Computed values

Within r²SCAN, ordered IrGe₀.₅Si₀.₅ (space group P4/nmm, no. 129) is found to have a V/N of 14.5 Å³ per atom.
Within GLLB-SC, LiCN (space group Pnma) (remark: doubtful) is found to have an effective mass of electrons of 1.46 m_e.
ordered IrSbSe₀.₂₅S₀.₇₅ (space group R3, no. 146) was studied in SevenNet-0 (machine-learned potential), where its ΔH_f equals -0.46 eV atom⁻¹.
Within r²SCAN, Zr₂Pd₂InP (space group I4̄2d, no. 122) is found to have a length of lattice vector a of 6.171 Å, a unit cell dimension c of 12.51 Å, a ρ of 7.545 g/cm^3, an average distance from each atom to its closest neighbor of 2.646 Å, a smallest first-neighbour distance of palladium of 2.613 Å and a maximum first-shell Pd–neighbour separation r_max of 2.760 Å.
Within MACE-MPA-0 (machine-learned potential), In4AlSb4As (space group I-4m2) is found to have a ΔH_f of -0.14 eV atom⁻¹.
Within OFR2, MnCo₃ (space group P6̄m2, no. 187) (in the unit cell of WCo₃) is found to have a calculated band gap of 0.00 eV.
Within PBEsol, MnFe₈Co₃Pt₄ (space group P4mm, no. 99) is found to have a net spin moment of 1.76 Bohr magnetons per atom.
Mn₃Al₅ (space group Cmmm, no. 65) (biaxially strained by -0.75% in the (001) plane) was studied in PBEsol, where its net spin moment equals 0.00 Bohr magnetons per atom.
Within MACE-MPA-0 (machine-learned potential), NbPt2 (space group Immm) is found to have a V/N of 16.3 Å³ per atom. As measured, it has a volume of 15.60 Å³/atom (diffraction).
Within r2SCAN+D3(BJ), Ti3SSe3Te2 (space group P3m1) is found to have a ΔH_f of -1.19 eV atom⁻¹.
CaC₂-II (space group C2/c, no. 15) was studied in r²SCAN, where its bulk modulus equals 56 GPa. Measurements on CaC2 (CaC2-I, tetragonal, I4/mmm) find a bulk modulus of 62 GPa (powder, in situ high-pressure XRD).
MoSnS₂Te₂ (space group P3̄m1, no. 164) (in the unit cell of ZrSnS₂Te₂) was studied in PBEsol, where its net spin moment equals 0.35 Bohr magnetons per atom.
Within TASK, SiTe (space group Cmc21) (+1.5% uniaxial strain along [001], other dimensions held) (remark: doubtful) is found to have an effective mass of electrons of 0.54 m_e.
Ba₂Y₂O₅ (space group C2/m, no. 12) (in the unit cell of Ba₂Sc₂O₅) was studied in HSE06, where its calculated lowest direct bandgap equals 5.000 eV and its median optical excitation energy equals 10.52 eV.
Within r²SCAN, Nb₆MoPd (space group I4/mmm, no. 139) (-1.5% biaxial strain in (110), no Poisson relaxation) is found to have a N(E) within ~0.2 eV of E_F of 0.727 states/eV per atom, a strain energy of 11.64 meV/atom and an average in-plane stress (tensile positive) of -6.891 GPa.
TiFe₂Cd (space group P4/mmm, no. 123) was studied in PBEsol (remark: doubtful), where its N(E) within ~0.2 eV of E_F equals 0.710 states/eV per atom, its ⟨v_F⟩ equals 2.121 10⁵ m/s, its DOS spin polarization near E_F equals -82.28 %, its G_H equals 71.68 GPa, its E_Hill equals 187.3 GPa and its elastic stiffness coefficient c11 equals 248.6 GPa.